PBEsol predicts that rock-salt LaAs (Fm-3m) (+0.5% uniaxial strain along [111]) (remark: without LO-TO splitting) has an ω<sub>max</sub>(Γ) of 131 1/cm.
PBE gives orthorhombic WO<sub>3</sub> (Cmcm, no. 63) (-1% strain applied along the [100] axis) (remark: without LO-TO splitting) an ω<sub>max</sub>(Γ) of 966 1/cm.
rigid-ion Morse (force field) predicts that BaCaZr2O6 (Fm-3m) (remark: without LO-TO splitting) has an ω<sub>max</sub>(Γ) of 977 1/cm.
PBE+D3(BJ) gives 1T-TiTe2 (P-3m1) (remark: without LO-TO splitting) an ω<sub>max</sub>(Γ) of 283 1/cm.
SevenNet-0 (machine-learned potential) predicts that tetragonal ordered Hf<sub>0.5</sub>Ti<sub>0.5</sub>O<sub>2</sub> (I-4m2, no. 119) (remark: without LO-TO splitting) has an ω<sub>max</sub>(Γ) of 621 1/cm.
PBEsol gives β-Si<sub>3</sub>N<sub>4</sub> (P6<sub>3</sub>/m, no. 176) (at a pressure of 16 GPa) (remark: without LO-TO splitting) an ω<sub>max</sub>(Γ) of 1112 1/cm. In the lab, Si3N4 (P63/m) at ambient pressure shows a highest zone-centre phonon of 1047 cm⁻¹ (Raman).
MACE-MPA-0 (machine-learned potential) predicts that orthorhombic Ba<sub>2</sub>BeO<sub>3</sub> (Cmce, no. 64) (remark: without LO-TO splitting) has an ω<sub>max</sub>(Γ) of 718 1/cm.
vdW-DF-C09 gives CdHgSTe (P3m1) (remark: without LO-TO splitting) an ω<sub>max</sub>(Γ) of 266 1/cm.
LDA predicts that Cd3ZnS4 (P-43m) (at 1.5 GPa) (remark: without LO-TO splitting) has an ω<sub>max</sub>(Γ) of 318 1/cm.
rVV10 gives alpha-As<sub>2</sub>Te<sub>3</sub> (C2/m, no. 12) (remark: without LO-TO splitting) an ω<sub>max</sub>(Γ) of 181 1/cm. Experimentally, As2Te3 (C2/m) has a highest zone-centre phonon of 200 cm⁻¹ (alpha, monoclinic, powder, 300 K, Raman spectroscopy).
PET-OMAD-S (machine-learned potential) gives CsCl-type RhAl (at a pressure of 6 GPa) (remark: without LO-TO splitting) an ω<sub>max</sub>(Γ) of 300 1/cm.
PBEsol gives NiAs-type TiS (remark: without LO-TO splitting) an ω<sub>max</sub>(Γ) of 364 1/cm.
PET-OMat-S (machine-learned potential) gives orthorhombic SrCdPCl (Pmm2, no. 25) (remark: without LO-TO splitting) an ω<sub>max</sub>(Γ) of 292 1/cm.
PBEsol gives Ta2O5 (Cmmm) (+1% biaxial strain in the (100) plane) (remark: without LO-TO splitting) an ω<sub>max</sub>(Γ) of 838 1/cm.
r2SCAN+rVV10 gives 2H-WS<sub>2</sub> (P6<sub>3</sub>/mmc, no. 194) (remark: without LO-TO splitting) an ω<sub>max</sub>(Γ) of 442 1/cm. When it is measured, the highest zone-centre phonon is 438 cm⁻¹ (at 300 K, by infrared reflectance, on a pressed pellet).
PET-OMAD-S+D3(BJ) (machine-learned potential) gives monoclinic As<sub>4</sub>P<sub>3</sub>Cl<sub>3</sub> (Pc, no. 7) (remark: without LO-TO splitting) an ω<sub>max</sub>(Γ) of 438 1/cm.
PBE+D3(BJ) gives monoclinic ordered Hf<sub>0.5</sub>Zr<sub>0.5</sub>S<sub>2</sub> (P2/m, no. 10) (strained +6.75% in shear between [010] and [100]) (remark: without LO-TO splitting) an ω<sub>max</sub>(Γ) of 330 1/cm.
LDA gives WC-type MoN (P-6m2) (remark: without LO-TO splitting) an ω<sub>max</sub>(Γ) of 531 1/cm.
PET-OMAD-S (machine-learned potential) predicts that α-quartz SiO<sub>2</sub> ((0001) biaxial strain, ε<sub>∥</sub> = +2.25%, ε<sub>⊥</sub> = 0) (remark: without LO-TO splitting) has an ω<sub>max</sub>(Γ) of 1130 1/cm. In experiments on unstrained SiO2 (P3221), the highest zone-centre phonon is 1157 cm⁻¹ (1.5 K, infrared reflectivity fit).
PBEsol gives hexagonal ordered Sc<sub>0.75</sub>Al<sub>0.25</sub>N (P-6m2, no. 187) (remark: without LO-TO splitting) an ω<sub>max</sub>(Γ) of 740 1/cm.
PET-OMat-S (machine-learned potential) predicts that trigonal ZrMoN<sub>2</sub> (P-3m1, no. 164) (remark: without LO-TO splitting) has an ω<sub>max</sub>(Γ) of 534 1/cm.
PET-OMAD-S (machine-learned potential) gives rhombohedral ordered In<sub>0.5</sub>Ga<sub>1.5</sub>O<sub>3</sub> (R3, no. 146) (+1.2% strain applied along the [0001] axis) (remark: without LO-TO splitting) an ω<sub>max</sub>(Γ) of 639 1/cm.
PBEsol gives tetragonal ordered MgS<sub>0.5</sub>Se<sub>0.5</sub> (P-4m2, no. 115) (-1.6% strain applied along the [001] axis) (remark: without LO-TO splitting) an ω<sub>max</sub>(Γ) of 325 1/cm.
SevenNet-0 (machine-learned potential) predicts that orthorhombic Co<sub>2</sub>PtPd (Pmmm, no. 47) (remark: without LO-TO splitting) has an ω<sub>max</sub>(Γ) of 180 1/cm.
SevenNet-l3i5 (machine-learned potential) predicts that rhombohedral Nb<sub>5</sub>Al<sub>2</sub>C<sub>3</sub> (R-3m, no. 166) (remark: without LO-TO splitting) has an ω<sub>max</sub>(Γ) of 600 1/cm.
AM05+U predicts that cubic Ag<sub>3</sub>NbS<sub>4</sub> (P-43m, no. 215) (remark: without LO-TO splitting) has an ω<sub>max</sub>(Γ) of 392 1/cm.
PET-OMat-S (machine-learned potential) gives Na3Li2Cl5 (C2/m) (remark: without LO-TO splitting) an ω<sub>max</sub>(Γ) of 265 1/cm.
PBEsol gives trigonal Te (uniaxial [11-20] strain of -2.25%, laterally clamped) (remark: without LO-TO splitting) an ω<sub>max</sub>(Γ) of 127 1/cm. As measured, unstrained Te (crystalline tellurium, P3121) has a highest zone-centre phonon of 142 cm⁻¹ (Raman scattering).
GFN1-xTB (tight binding) gives B3 AlAs (-0.5% (001) biaxial strain) (remark: without LO-TO splitting) an ω<sub>max</sub>(Γ) of 341 1/cm. As measured, unstrained AlAs (zinc blende, F-43m) has a highest zone-centre phonon of 363 cm⁻¹ (Raman).
r2SCAN predicts that monoclinic La<sub>2</sub>Si<sub>2</sub>O<sub>7</sub> (P2<sub>1</sub>/m, no. 11) (+1.5% (001) biaxial strain) (remark: without LO-TO splitting) has an ω<sub>max</sub>(Γ) of 1011 1/cm.
PET-MAD-S 1.6 (machine-learned potential) predicts that tetragonal MoAlN (P4/nmm, no. 129) (remark: without LO-TO splitting) has an ω<sub>max</sub>(Γ) of 621 1/cm.
PBE predicts that orthorhombic ordered Hf<sub>0.5</sub>Zr<sub>0.5</sub>O<sub>2</sub> (Cmmm, no. 65) (strained +2.25% in shear between [100] and [010]) (remark: without LO-TO splitting) has an ω<sub>max</sub>(Γ) of 763 1/cm.